DFT results

DFT-HSE06 run on SnPbCd2Br4I4 (space group P-1), +2.25% biaxial strain in the (100) plane finished: calculated Eg (direct) = 3.181 eV, hole effective mass mh* harmonically averaged over directions = 1.200 m_0
DFT-r2SCAN run on Cu2ZnSnS4 (CZTS) (space group Aem2) finished: E_form = -0.50 eV per atom; vs lab value: Cu2ZnSnS4 (I-4): formation enthalpy -467.6 kJ/mol, or -0.6058 eV/atom
WC run on wurtzite magnesium telluride finished: calculated energy band gap = 2.40 eV; vs lab value: band gap 3.49 eV (β, wurtzite, direct)
DD-r2SCANH run on SnS2 (tin disulfide) (space group Fd-3m) finished: calculated Eg (direct) = 2.520 eV; vs lab value: SnS2 (CdI2 type, P-3m1): smallest direct gap 2.88 eV (single crystal, forbidden direct transitions, optical absorption)
DFT-PBEsol run on TaIr3 (space group I4/mmm) finished: min. optical phonon freq. at Γ (imag. as negative) = 105.4 cm⁻¹
AM05 run on Sc2CuGa2 (space group Amm2) finished: calculated energy band gap = 0.00 eV
PET-OMAD-S (machine-learned potential) run on zinc-blende ZnS (space group F-43m) finished: ΔE relative to P63mc = -0.51 meV per atom
optPBE-vdW run on La4GaSnGe4 (space group P4/m) (remark: doubtful) finished: near-Fermi-level density of states (DOS, window half-width ≈ 0.2 eV) = 0.484 states/eV per atom